DFT results

Li2SiO3 (space group Cmc2_1, orthorhombic) by r²SCAN => calculated least direct gap 6.38 eV
LiZn4Po5 (space group I-4) by r2SCAN+rVV10 => formation energy -0.30 eV/atom
CoLaGe (space group P4/nmm, tetragonal) by r²SCAN => volume 21.0 Å³/atom; vs experiment: volume 20.60 Å³/atom (diffraction)
TlMgF3 (space group Pm-3m), (100) surface, another cut by r²SCAN => surface energy 0.51 J/m2
monoclinic SiAs by HSE06+D3 => net magnetic moment 0.00 μB/atom
ZnNiSb(100) surface (space group F-43m, cubic), spin-restricted by PBE => surface energy 1.11 J/m2
Pt/GaP(110) by PBEsol => work of separation 5.28 J/m², pinning slope S 0.083
Ni3Sc (space group Pm-3m, cubic) by BEEF-vdW => volume 13.0 Å³/atom
Ni4PbSn (space group I4/mmm), (001) surface by r²SCAN => work function 4.48 eV
ZnCaSi (space group P6_3/mmc, hexagonal) by PBEsol => volume 20.4 Å³/atom
AlZnF5 (space group C2/c, monoclinic) by r²SCAN => formation energy -3.28 eV/atom
BAs:Be ([Be] = 10^19.43 cm⁻³, growth temperature 700 °C, anion share 0.25) by HSE (25% exact exchange, 33% in cubic BN) defect energies in mass action (remark: an upper limit) => log10 of the compensating charge per cm³ 12
La2CuGaSi (space group Imm2) by r²SCAN (remark: the magnetic order is undecided) => largest atomic moment 0.15 μB, magnetisation 0.09 T, size of the spin polarisation at Fermi level 21 %, lead of parallel spins over the best other order 10 meV per magnetic atom
Dy-124 (Cu4DyBa2O8) by r²SCAN => density 6.76 g/cm³, energy above competing phases -9 meV/atom, states at Fermi level 0.15 per eV per atom
LiGaSi2N4 (space group Pm) by r²SCAN => volume 9.9 Å³/atom
dimerized surface of H2N–Si–Si–F units strained by +2% by PBE => strain and crowding energy 0.13 eV per dimer, ionisation energy 4.57 eV